How well do first-principles methods describe TiCr2AlC2 (P63/mmc)?

### Shear modulus
| source | value | notes |
|---|---|---|
| MACE-MPA-0 (machine-learned potential) | 137.3 GPa | calculated |
| PET-OMat-S (machine-learned potential) | 119.1 GPa | calculated |
| DFT (PBEsol) | 140.5 GPa | calculated |
| r2SCAN meta-GGA | 136 GPa | calculated |
| experiment | 133 GPa | ceramic |

### Young's modulus
| source | value | notes |
|---|---|---|
| DFT (PBEsol) | 336.2 GPa | calculated |
| r2SCAN meta-GGA | 320 GPa | calculated |
| MACE-MPA-0 (machine-learned potential) | 338.2 GPa | calculated |
| PET-OMat-S (machine-learned potential) | 285.1 GPa | calculated |
| experiment | 315 GPa | ceramic |

### Lattice constant c
| source | value | notes |
|---|---|---|
| r2SCAN meta-GGA | 17.78 Å | calculated |
| DFT (PBEsol) | 17.68 Å | calculated |
| experiment | 17.867 Å | 295 K, powder X-ray diffraction |

### Density
| source | value | notes |
|---|---|---|
| DFT (PBEsol) | 5.3 g/cm³ | calculated |
| r2SCAN meta-GGA | 5.04 g/cm³ | calculated |
| experiment | 5.04 g/cm³ | ceramic |

### Lattice constant a
| source | value | notes |
|---|---|---|
| r2SCAN meta-GGA | 2.964 Å | calculated |
| DFT (PBEsol) | 2.882 Å | calculated |
| experiment | 2.926 Å | 295 K, powder X-ray diffraction |